Formula  Space group  Case  experimental value  Theory  Remark  Result
B19 PtTi  -  -  PtTi (Pm-3m): volume 16.26 Å³/atom (diffraction)  EAM (force field)  -  volume 16.2 Å^3/atom
GaZn₂Nb  P4/mmm, No. 123  -0.75% uniaxial strain along [100]  -  PET-OMat-S (machine-learned potential)  -  volume 15.4 Å^3/atom
SnPd₂Mg₂  Immm, No. 71  -  -  r2SCAN  -  density of states within about 0.2 eV of the Fermi energy 0.374 states/eV per atom
Ti₂Ta₂CN₃  P3m1, No. 156  -  -  PBEsol  -  frequency of the lowest Γ-point optical mode (negative values denote imaginary frequencies) 98.62 cm^-1
ZnMgSSe  P4/mmm, No. 123  -  -  WC  -  density of states within about 0.2 eV of the Fermi energy 0.147 states/eV per atom
TiS2  P42/mnm  at 2 GPa  -  GFN1-xTB (tight binding)  doubtful: it relaxed to a cell whose proportions differ from the given one's by over 8%  theoretical minimum direct band gap 0.168 eV
Y3Pt2Zn  P4/mmm  -  -  HISS  without LO-TO splitting  highest Γ-point phonon frequency 205 cm^-1
CsLi₂I₃  P4̄m2, No. 115  at 4 GPa  -  r2SCAN  -  volume 31.8 Å^3/atom
MnCd₄Se₂Te₃  Imm2, No. 44  -  -  PBEsol  not the ground state  total magnetic moment per atom 0.50 Bohr magnetons per atom
CaCu2As2  P-3m1  -  -  HSE06  -  frequency of the lowest Γ-point optical mode (negative values denote imaginary frequencies) 44.92 cm^-1
Ni7Zn  Fm-3m  -  -  PBEsol  -  total magnetic moment per atom 0.39 Bohr magnetons per atom
MgSi₂  R3̄m, No. 166  -  -  PET-OMAD-S (machine-learned potential)  -  volume 18.8 Å^3/atom
GaBNP  P3m1, No. 156  -  -  WC  -  directionally averaged hole effective mass (harmonic mean) 0.396 mₑ
Ca₂Cs₂AsSb  P4mm, No. 99  -  -  r2SCAN  -  theoretical band gap 2.04 eV
Al₂CuAsTe₂  I4̄m2, No. 119  -  -  LDA+U  -  directionally averaged hole effective mass (harmonic mean) 0.242 mₑ; shear modulus (VRH average) 29.67 GPa; aggregate Young's modulus Y (VRH) 77.21 GPa; c11 112.6 GPa; c12 30.95 GPa
Sc₃C  R3̄c, No. 167  -  -  PBEsol  -  frequency of the lowest Γ-point optical mode (negative values denote imaginary frequencies) 138.7 cm^-1
Ta₂LiKO₆  Pmm2, No. 25  -  -  HSE06  -  theoretical minimum direct band gap 3.781 eV
TiRuSi  P-62m  -  -  r2SCAN  -  theoretical band gap 0.00 eV
Al₄CoRh₂  R3̄m, No. 166  -  -  r2SCAN+rVV10  -  volume 14.0 Å^3/atom
RhPt₅Zr₄Y₂  I4/mmm, No. 139  -  -  HSE06  -  volume 19.6 Å^3/atom
In₂AuAg₅  I4/mmm, No. 139  -  -  OFR2  doubtful: it includes the strain energy of another functional's geometry  ΔH_f -0.07 eV/atom
AuNi₄Hf  F4̄3m, No. 216  -  -  vdW-DF-C09  -  volume 12.7 Å^3/atom
YPSe₄  P1̄, No. 2  at 1 GPa  -  HSE06+D3  without LO-TO splitting  highest Γ-point phonon frequency 491 cm^-1
Heusler SnCo₂Mn  -  -  saturation moment per atom 1.27 μB (saturation magnetisation)  PBEsol+SOC  -  total magnetic moment per atom 1.25 Bohr magnetons per atom
Ru₆NbTa  P4/mmm, No. 123  -  -  r2SCAN  -  a-axis length 3.872 Å; unit cell dimension c 7.743 Å; mass density 12.59 g cm⁻³; average nearest-neighbor distance 2.736 Å
WGe₂  I4/mmm, No. 139  -  -  BLYP  -  frequency of the lowest Γ-point optical mode (negative values denote imaginary frequencies) 139.0 cm^-1
In₃Ni₂  P3̄m1, No. 164  -0.8% uniaxial strain along [11-20]  -  r2SCAN  -  density of states within about 0.2 eV of the Fermi energy 0.310 states/eV per atom; energy difference ΔE with respect to the unstrained lattice 0.399 meV atom⁻¹; uniaxial tensile stress (negative in compression) -1.008 GPa
K₂CsBr₃  Immm, No. 71  -  -  WC  -  theoretical band gap 4.25 eV
Co₂VTiSb₂  P4̄m2, No. 115  -  -  MS0  -  density of states within about 0.2 eV of the Fermi energy 0.203 states/eV per atom; spin polarization near the Fermi level 95.89 %; largest local magnetic moment (spin contribution) 1.407 Bohr magnetons
CoCa₄  Pm3̄m, No. 221  -  -  LAK  -  ΔH_f 0.32 eV/atom
Au₂P₂TeSe₃  P1, No. 1  -  -  r2SCAN+D3(BJ)  -  density of states within about 0.2 eV of the Fermi energy 0.136 states/eV per atom
TaNi6Ga  P4/mmm  -  -  LAK  -  theoretical band gap 0.00 eV